DFT results

Q: What does PET-OMat-S (machine-learned potential) give for CaLaPd₄Ge₄ in #12 (-1.5% uniaxial deformation along [010])?
A: The strain energy Es is 1.300 meV per atom and the σ_uniaxial (tensile > 0) is -1.288 GPa.

Task: estimate the DFT (PBE) result for In₂TeN in #166.
Answer: formation energy from the elements 0.31 eV per atom

Q: What does vdW-DF-C09 give for HfZrTiN₃ in #156 (+1% (0001) biaxial strain)?
A: The near-Fermi-level density of states (DOS, window half-width ≈ 0.2 eV) is 0.337 states/eV per atom.

Q: What does MACE-MPA-0 (machine-learned potential) give for CaSnMoO₆ in #149?
A: The elastic modulus C44 is 34.71 GPa, the VRH Poisson's ratio is 0.303, the aggregate compressional wave velocity VP is 5.718 km/s, the transverse sound velocity vt of the polycrystalline aggregate is 3.040 km/s and the Debye temperature ΘD from the average sound velocity is 420.4 K.

Q: What does PBE+D3(BJ) give for alpha-cristobalite SiO2 in P41212 (remark: doubtful: it includes the strain energy of another functional's geometry)?
A: The ΔE relative to P6322 is -8.82 meV per atom.

Q: What does DFT (PBEsol) give for fcc indium?
A: The near-Fermi-level density of states (DOS, window half-width ≈ 0.2 eV) is 0.427 states/eV per atom and the avg. Fermi velocity vF is 15.01 10⁵ m/s.

Task: estimate the MACE-MPA-0 (machine-learned potential) result for Mg₂TiGeO₆ in #146 (biaxially strained by +1.5% in the (0001) plane, cell otherwise fixed).
Answer: strain energy Es 6.240 meV per atom and average in-plane stress (tensile positive) 6.278 GPa

Q: What does MACE-MPA-0 (machine-learned potential) give for Zr₄Al₂SbP in #6 (+3% (001) biaxial strain)?
A: The strain energy Es is 18.70 meV per atom and the average in-plane stress (tensile positive) is 4.924 GPa.

Task: estimate the DFT (PBE) result for bcc niobium.
Answer: near-Fermi-level density of states (DOS, window half-width ≈ 0.2 eV) 1.564 states/eV per atom, avg. Fermi velocity vF 5.450 10⁵ m/s, directionally averaged bare plasma frequency 9.060 eV and mean ρ0 × λ over crystal directions 3.972 10⁻¹⁶ Ω m²
In experiments on it, the plasma energy is 7.91 eV (from infrared Drude fit, optical) and the product of resistivity and mean free path is 3.7 10⁻¹⁶ Ω m² (the empirical constant of Goodman and Kuhn).

Q: What does rev-vdW-DF2 give for Zr3Ta3Sn4 in Amm2?
A: The near-Fermi-level density of states (DOS, window half-width ≈ 0.2 eV) is 0.418 states/eV per atom.

Task: estimate the AM05 result for CsNa₅S₆ in #38.
Answer: cell volume per atom 26.1 A^3/atom

Q: What does PBE0@PBE give for InGaO₃ in #140?
A: The calculated minimum direct band gap is 2.344 eV.
In experiments on InGaO3 (β-Ga2O3 type, C2/m), the band gap is 3.3 eV (approximate).